Computed values

Ga5N3As2 (space group R3m, no. 160), lattice fixed to that of Ga5N3P2 by r2SCAN+SOC -> density of states within about 0.2 eV of the Fermi level 0.046 states/eV per atom
Y3MgN (space group Pm-3m, no. 221) by PBEsol -> density of states within about 0.2 eV of the Fermi level 1.068 states/eV per atom, shear modulus (Hill average) 50.87 GPa, Young's modulus (Hill average) 125.1 GPa, elastic constant C11 137.4 GPa, elastic constant C12 47.12 GPa, elastic constant C44 55.12 GPa
HfAsSb (space group P4/nmm, no. 129) by TPSS -> density of states within about 0.2 eV of the Fermi level 0.316 states/eV per atom
Ni3MnS4 (space group P-43m, no. 215), ε_biax = -0.75% in the (110) plane by HSE06 -> density of states within about 0.2 eV of the Fermi level 0.322 states/eV per atom, energy relative to the unstrained cell 0.713 meV/atom, mean in-plane stress, positive in tension -0.931 GPa
GaCuNiPd (space group I-4m2, no. 119) by rMS-RPBEl -> density of states within about 0.2 eV of the Fermi level 0.301 states/eV per atom, mean Fermi velocity 7.878 10⁵ m/s
Ga2NSb (space group Pmc2_1, no. 26), +2.4% strain applied along the [100] axis by PBEsol -> density of states within about 0.2 eV of the Fermi level 0.199 states/eV per atom, energy relative to the unstrained cell 2.441 meV/atom, uniaxial stress, positive in tension 1.829 GPa
Pt2Nb (space group Immm, no. 71), ε_biax = -0.8% in the (001) plane by r2SCAN+SOC -> density of states within about 0.2 eV of the Fermi level 0.507 states/eV per atom, mean Fermi velocity 6.304 10⁵ m/s, energy relative to the unstrained cell 3.130 meV/atom, mean in-plane stress, positive in tension -4.033 GPa
GaVZr (space group P4/nmm, no. 129) by optB86b-vdW -> density of states within about 0.2 eV of the Fermi level 0.974 states/eV per atom
Mo5Sc (space group C2/m, no. 12), ε_biax = +0.75% in the (001) plane by r2SCAN+SOC -> density of states within about 0.2 eV of the Fermi level 0.658 states/eV per atom, energy relative to the unstrained cell 2.226 meV/atom, mean in-plane stress, positive in tension 2.881 GPa
Cr2PbO6 (space group P-31m, no. 162) by LDA -> density of states within about 0.2 eV of the Fermi level 0.489 states/eV per atom, spin polarisation near the Fermi level 93.10 %, largest spin moment on one atom 0.994 μB
AgPtMg2 (space group Fm-3m, no. 225) by WC+SOC -> density of states within about 0.2 eV of the Fermi level 0.318 states/eV per atom, mean Fermi velocity 10.06 10⁵ m/s
Sn2Co3Ge2 (space group Immm, no. 71) by HLE17 -> density of states within about 0.2 eV of the Fermi level 0.461 states/eV per atom, spin polarisation near the Fermi level 10.95 %, largest spin moment on one atom 1.045 μB
CoNi3Nb2 (space group R-3m, no. 166), under an applied pressure of 2.5 GPa by PBEsol -> density of states within about 0.2 eV of the Fermi level 1.533 states/eV per atom
In (space group R-3m, no. 166) by PBEsol -> density of states within about 0.2 eV of the Fermi level 0.517 states/eV per atom, Drude plasma energy (mean over directions) 9.794 eV, Drude plasma energy (in the basal plane) 9.517 eV, Drude plasma energy (along c) 10.33 eV, resistivity times mean free path, ρλ (mean over directions) 7.464 10⁻¹⁶ Ω m², resistivity times mean free path, ρλ (in the basal plane) 7.867 10⁻¹⁶ Ω m² [experimental value: In (I4/mmm): plasma energy 10.9 eV (unrestricted Drude plus two-Lorentz fit)]
A15 V3Ir (space group Pm-3n) by WC -> density of states within about 0.2 eV of the Fermi level 0.680 states/eV per atom
InCoMn2 (space group P4mm, no. 99) by mTASK -> density of states within about 0.2 eV of the Fermi level 0.396 states/eV per atom, mean Fermi velocity 5.338 10⁵ m/s, spin polarisation near the Fermi level -33.52 %, largest spin moment on one atom 4.221 μB
AlCoMn2 (space group P4mm, no. 99) by r2SCAN -> density of states within about 0.2 eV of the Fermi level 0.541 states/eV per atom, mean Fermi velocity 3.108 10⁵ m/s, spin polarisation near the Fermi level -19.36 %
Mg2Pt (space group I4/mcm), on the lattice of Mg2Ni by N12-SX -> density of states within about 0.2 eV of the Fermi level 0.143 states/eV per atom
Re4TiSc (space group F-43m, no. 216), lattice fixed to that of ScTiMn4 by PBEsol -> density of states within about 0.2 eV of the Fermi level 0.779 states/eV per atom
Ag3Pt (space group C2/m, no. 12) by N12 -> density of states within about 0.2 eV of the Fermi level 0.340 states/eV per atom, mean Fermi velocity 8.452 10⁵ m/s
L21 InPd2Mn by SOGGA -> density of states within about 0.2 eV of the Fermi level 0.472 states/eV per atom, mean Fermi velocity 6.956 10⁵ m/s, spin polarisation near the Fermi level -21.69 %, largest spin moment on one atom 3.852 μB [experimental value: ordered moment 4.3 μB (powder, for Mn, neutron diffraction)]
MoV5 (space group P4/mmm, no. 123) by PBEsol -> density of states within about 0.2 eV of the Fermi level 1.426 states/eV per atom
Ti4WRu (space group P4/mmm) by optB88-vdW -> density of states within about 0.2 eV of the Fermi level 1.485 states/eV per atom
PtBa4P (space group P2/m, no. 10), ε_biax = +0.5% in the (010) plane by r2SCAN -> density of states within about 0.2 eV of the Fermi level 0.626 states/eV per atom